compound & space group & case & expt. & functional & result \\
\hline
monoclinic Cu₄HfZrSe₆ & Pm & - & - & PET-OMat-S+D3(BJ) (machine-learned potential) & Hill shear modulus 22.80 GPa; modulus of elasticity (Hill average) 57.89 GPa; maximum phonon frequency at Γ (simulation cell) 282.8 1/cm; formation energy referenced to the P21/m phases of Cu₂HfSe₃ and Cu₂ZrSe₃ 0.276 meV per atom; Poisson's ratio (Hill) 0.270 \\
rock-salt tin(II) telluride & Fm3̄m & - & shear modulus = 20.8 GPa (isotropic average of measured elastic constants), Young's modulus = 51.2 GPa (ultrasonic pulse echo), C11 = 109.3 GPa (298 K), C12 = 2.1 GPa (298 K), C44 = 11.33 GPa (rock salt, 300 K), Poisson's ratio = 0.267 (isotropic average of measured elastic constants) & PBEsol & Hill shear modulus 30.21 GPa; modulus of elasticity (Hill average) 74.58 GPa; second-order elastic constant C11 135.8 GPa; second-order elastic constant C12 2.29 GPa; second-order elastic constant C44 16.61 GPa; Poisson's ratio (Hill) 0.234 \\
Au3Ag2In2 & C2/m & (001) surface, 12.9 Å film & - & MS-PBEl & mean density of states in a window of roughly ±0.2 eV centred on EF 0.298 states/eV per atom \\
orthorhombic BaPtNiAl₅ & Imm2 & (1 0 0) face, t_film = 8.2 Å & - & r²SCAN & mean density of states in a window of roughly ±0.2 eV centred on EF 0.565 states/eV per atom \\